First-principles data

Zr5TiN6 in P-3m1
functional: r2SCAN+rVV10
average volume per atom: 11.6 Å3/atom

NiGaSn in F-43m
functional: rev-vdW-DF2
average volume per atom: 17.7 Å3/atom

CaCdBi in I4/mmm
functional: BEEF-vdW
average volume per atom: 30.1 Å3/atom

CuNiSn4 in R-3m
functional: DFT-LDA
average volume per atom: 20.1 Å3/atom

BaMgInSn2 in I-4m2
functional: DFT-LDA
average volume per atom: 28.6 Å3/atom

MnV3P2 in I4mm
functional: HSE
remark: doubtful
average volume per atom: 13.2 Å3/atom

Ti2C in P-3m1
functional: HSE
average volume per atom: 13.1 Å3/atom

GaAl5N3P3 in P3m1
functional: r²SCAN
average volume per atom: 14.9 Å3/atom

Fe2P-type Pd2Ge
functional: GGA-PBEsol
average volume per atom: 14.7 Å3/atom

Nb3Ta2Mo2 in R-3m
functional: r²SCAN
average volume per atom: 17.2 Å3/atom

InAl3Sb4 in P-4m2
functional: SCAN
average volume per atom: 30.6 Å3/atom

anatase-type SnO2 in I41/amd
functional: PET-OMat-S (machine-learned potential)
average volume per atom: 14.2 Å3/atom
lab value: SnO2 (P42/mnm): volume 11.92 Å³/atom (diffraction)